crystal; symmetry; case; functional; remark; result; experiment
tetragonal Ag₂Zn; I4/mmm, tetragonal; (100) biaxial strain, ε = -1.2%; WC; -; "D(E) averaged from about 0.2 eV below to about 0.2 eV above E_F 0.281 states/eV per atom; average electron speed at the Fermi level 11.48 10⁵ m/s"; -
Gd3ScO; Pm-3m; +2.4% biaxial strain in the (001) plane; PBEsol+SOC; not the ground state; "D(E) averaged from about 0.2 eV below to about 0.2 eV above E_F 1.136 states/eV per atom; max. atomic spin moment m_s 6.824 Bohr magnetons; largest magnitude of the atomic orbital moment μ_L 0.058 Bohr magnetons"; -
cubic Ba₂SrNa; F4̄3m, cubic; same cell size and shape as Ba₂SrCa; rMS-RPBEl; -; D(E) averaged from about 0.2 eV below to about 0.2 eV above E_F 1.482 states/eV per atom; -
La2AgCu; Fm-3m; -; LDA; -; "D(E) averaged from about 0.2 eV below to about 0.2 eV above E_F 1.066 states/eV per atom; average electron speed at the Fermi level 3.335 10⁵ m/s"; -
monoclinic La₂AgAuIn₂Ga₄; C2, monoclinic; (001) biaxial strain, ε = -1.6%; r2SCAN; -; "D(E) averaged from about 0.2 eV below to about 0.2 eV above E_F 0.296 states/eV per atom; total energy per atom referenced to zero strain 5.615 meV atom⁻¹; ⟨σ_∥⟩ (tension positive) -2.585 GPa"; -
hcp Al; -; -; AM05; -; "D(E) averaged from about 0.2 eV below to about 0.2 eV above E_F 0.407 states/eV per atom; average electron speed at the Fermi level 14.90 10⁵ m/s; polarization-averaged intraband plasma energy 12.72 eV; free-carrier plasma energy in the ab plane 12.46 eV; unscreened plasma frequency along c 13.24 eV; mean ρ_0 × λ over crystal directions 4.758 10⁻¹⁶ Ω m²"; "Al (Fm-3m): plasma energy 15 eV, plasma energy 14.8 eV, product of resistivity and mean free path 7.6 10⁻¹⁶ Ω m² (single crystal, by Fuchs' model, residual resistivity against thickness); Al (fcc, Fm-3m): plasma energy 14.75 eV (optical)"
RuAuSn4; P4/mmm; -; GAM; -; D(E) averaged from about 0.2 eV below to about 0.2 eV above E_F 0.488 states/eV per atom; -
hexagonal SrNi₂Ge; P6₃/mmc, hexagonal; -; HSE06; -; D(E) averaged from about 0.2 eV below to about 0.2 eV above E_F 0.461 states/eV per atom; -
Sc2Ni2Si; Immm; -; HSE06; -; D(E) averaged from about 0.2 eV below to about 0.2 eV above E_F 0.499 states/eV per atom; -
A15 Nb₃Au; -; (111) biaxial strain, ε = +1.5%; PBEsol; -; "D(E) averaged from about 0.2 eV below to about 0.2 eV above E_F 1.389 states/eV per atom; total energy per atom referenced to zero strain 5.057 meV atom⁻¹; ⟨σ_∥⟩ (tension positive) 3.179 GPa"; -
hexagonal VSTe; P6̄m2, hexagonal; -; r2SCAN+D3(BJ)+SOC; -; "D(E) averaged from about 0.2 eV below to about 0.2 eV above E_F 0.364 states/eV per atom; max. atomic spin moment m_s 1.266 Bohr magnetons; largest magnitude of the atomic orbital moment μ_L 0.012 Bohr magnetons"; -
tetragonal Sc₅Co₄Ni; P4/mmm, tetragonal; -; HISS; -; "D(E) averaged from about 0.2 eV below to about 0.2 eV above E_F 0.311 states/eV per atom; spin polarization P close to the Fermi level 19.20 %; max. atomic spin moment m_s 1.570 Bohr magnetons"; -
PbTe2; I4/mcm; +4.5% shear strain between [110] and [001]; LDA; -; "D(E) averaged from about 0.2 eV below to about 0.2 eV above E_F 0.150 states/eV per atom; total energy per atom referenced to zero strain 4.177 meV atom⁻¹; shearing stress (τ) 0.996 GPa"; -
orthorhombic MoRh₂Cu; Pmmm, orthorhombic; -; LDA; -; "D(E) averaged from about 0.2 eV below to about 0.2 eV above E_F 0.635 states/eV per atom; average electron speed at the Fermi level 5.122 10⁵ m/s"; -
trigonal TaWSi₂C₄; P3m1, trigonal; -; rev-vdW-DF2; -; D(E) averaged from about 0.2 eV below to about 0.2 eV above E_F 0.304 states/eV per atom; -
orthorhombic TiIrGeSi; Cmmm, orthorhombic; same cell size and shape as RuIrGeSi; optPBE-vdW; -; D(E) averaged from about 0.2 eV below to about 0.2 eV above E_F 0.727 states/eV per atom; -
tetragonal Y₄RuAg₃; P4/mmm, tetragonal; -; PBEsol; -; "D(E) averaged from about 0.2 eV below to about 0.2 eV above E_F 0.747 states/eV per atom; Voigt–Reuss–Hill shear modulus 35.09 GPa; isotropic Young's modulus in the Voigt–Reuss–Hill (VRH) scheme 92.49 GPa; single-crystal elastic constant C11 134.8 GPa; single-crystal elastic constant C12 54.44 GPa; single-crystal elastic constant C13 66.84 GPa"; -
tetragonal YSc₃Ag₄; P4/mmm, tetragonal; -; PBEsol; -; "D(E) averaged from about 0.2 eV below to about 0.2 eV above E_F 0.782 states/eV per atom; Voigt–Reuss–Hill shear modulus 29.97 GPa; isotropic Young's modulus in the Voigt–Reuss–Hill (VRH) scheme 80.63 GPa; single-crystal elastic constant C11 134.8 GPa; single-crystal elastic constant C12 48.48 GPa; single-crystal elastic constant C13 75.66 GPa"; -
YCuZn5; P4/mmm; -; r2SCAN+rVV10+SOC; -; D(E) averaged from about 0.2 eV below to about 0.2 eV above E_F 0.459 states/eV per atom; -
cubic V₂MoCr; Fm3̄m, cubic; -; PBEsol; -; "D(E) averaged from about 0.2 eV below to about 0.2 eV above E_F 0.802 states/eV per atom; average electron speed at the Fermi level 5.339 10⁵ m/s"; -
cubic ZrSi; Fm3̄m, cubic; -; MS2; -; "D(E) averaged from about 0.2 eV below to about 0.2 eV above E_F 0.236 states/eV per atom; average electron speed at the Fermi level 4.529 10⁵ m/s"; -
ZrTiSe2Te2; P3m1; -1% uniaxial strain along [11-20]; OFR2; -; D(E) averaged from about 0.2 eV below to about 0.2 eV above E_F 0.310 states/eV per atom; -
orthorhombic Mn₃Ga₂Al; Cmmm, orthorhombic; applied [010]–[001] shear of +1.5%; HSE06; -; "D(E) averaged from about 0.2 eV below to about 0.2 eV above E_F 0.352 states/eV per atom; spin polarization P close to the Fermi level -18.91 %; max. atomic spin moment m_s 4.277 Bohr magnetons"; -
tetragonal Ir; I4/mmm, tetragonal; -; LDA; -; "D(E) averaged from about 0.2 eV below to about 0.2 eV above E_F 1.141 states/eV per atom; average electron speed at the Fermi level 6.753 10⁵ m/s"; -